r²SCAN gives ThNa2F6 (P321) a position of the strongest Raman peak of 459 cm-1, a % of total integrated Raman intensity in the dominant peak of 46, a scattering efficiency per unit path length and solid angle of the strongest Raman peak of 21 ×10⁻⁹ per cm per sr, a combined scattering efficiency of all Raman-active modes of 46 ×10⁻⁹ per cm per sr and an average electronic permittivity ε_el of 2.29.
r²SCAN gives TlF3 (thallium(III) fluoride) (Pnma) a position of the strongest Raman peak of 286 cm-1, a % of total integrated Raman intensity in the dominant peak of 26, a scattering efficiency per unit path length and solid angle of the strongest Raman peak of 200 ×10⁻⁹ per cm per sr, a combined scattering efficiency of all Raman-active modes of 760 ×10⁻⁹ per cm per sr and an average electronic permittivity ε_el of 3.46.
Experiment gives Ta2O5 (phase not stated) an electronic permittivity of 4.8. r²SCAN predicts that Ta2O5 (tantalum pentoxide) (Cm) has a position of the strongest Raman peak of 579 cm-1, a % of total integrated Raman intensity in the dominant peak of 8, a scattering efficiency per unit path length and solid angle of the strongest Raman peak of 90 ×10⁻⁹ per cm per sr, a combined scattering efficiency of all Raman-active modes of 1100 ×10⁻⁹ per cm per sr and an average electronic permittivity ε_el of 4.83.
r2SCAN+rVV10 and r2SCAN gives Ag2BaSiSe2S2 (C2) a position of the strongest Raman peak of 308 cm-1, a % of total integrated Raman intensity in the dominant peak of 33, a scattering efficiency per unit path length and solid angle of the strongest Raman peak of 850 ×10⁻⁹ per cm per sr, a combined scattering efficiency of all Raman-active modes of 2600 ×10⁻⁹ per cm per sr and an average electronic permittivity ε_el of 6.17.
r²SCAN gives AlB2-type vanadium diboride a position of the strongest Raman peak of 936 cm-1.
r²SCAN gives Pr4O8PCl (Pmn2_1) a position of the strongest Raman peak of 309 cm-1, a % of total integrated Raman intensity in the dominant peak of 14, a scattering efficiency per unit path length and solid angle of the strongest Raman peak of 49 ×10⁻⁹ per cm per sr, a combined scattering efficiency of all Raman-active modes of 350 ×10⁻⁹ per cm per sr and an average electronic permittivity ε_el of 3.67.
As measured, BaBiO3 (C2/m) has an electronic permittivity of 5 (fit of reflectivity spectra). r²SCAN gives rhombohedral barium bismuthate a position of the strongest Raman peak of 517 cm-1, a % of total integrated Raman intensity in the dominant peak of 91, a scattering efficiency per unit path length and solid angle of the strongest Raman peak of 520000 ×10⁻⁹ per cm per sr, a combined scattering efficiency of all Raman-active modes of 570000 ×10⁻⁹ per cm per sr and an average electronic permittivity ε_el of 8.40.
Experiment gives PbI2 (2H, P-3m1) an electronic permittivity of 6.1 (in the basal plane). r2SCAN+rVV10 and r2SCAN predicts that 4H-lead iodide (P6_3mc) has a position of the strongest Raman peak of 96 cm-1, a % of total integrated Raman intensity in the dominant peak of 79, a scattering efficiency per unit path length and solid angle of the strongest Raman peak of 2500 ×10⁻⁹ per cm per sr, a combined scattering efficiency of all Raman-active modes of 3100 ×10⁻⁹ per cm per sr and an average electronic permittivity ε_el of 5.60.
r²SCAN predicts that LiCaPO4 (lithium calcium phosphate) (P31c) has a position of the strongest Raman peak of 977 cm-1, a % of total integrated Raman intensity in the dominant peak of 19, a scattering efficiency per unit path length and solid angle of the strongest Raman peak of 20 ×10⁻⁹ per cm per sr, a combined scattering efficiency of all Raman-active modes of 110 ×10⁻⁹ per cm per sr and an average electronic permittivity ε_el of 2.67.
r²SCAN predicts that ScAu2In (Fm-3m) has a position of the strongest Raman peak of 68 cm-1.
r²SCAN gives Cu3VSeS3 (R3m) a position of the strongest Raman peak of 338 cm-1, a % of total integrated Raman intensity in the dominant peak of 29, a scattering efficiency per unit path length and solid angle of the strongest Raman peak of 2000 ×10⁻⁹ per cm per sr, a combined scattering efficiency of all Raman-active modes of 6900 ×10⁻⁹ per cm per sr and an average electronic permittivity ε_el of 7.07.
r²SCAN predicts that Be3ZnRbF9 (P-6c2) has a position of the strongest Raman peak of 421 cm-1, a % of total integrated Raman intensity in the dominant peak of 22, a scattering efficiency per unit path length and solid angle of the strongest Raman peak of 2.4 ×10⁻⁹ per cm per sr, a combined scattering efficiency of all Raman-active modes of 11 ×10⁻⁹ per cm per sr and an average electronic permittivity ε_el of 1.88.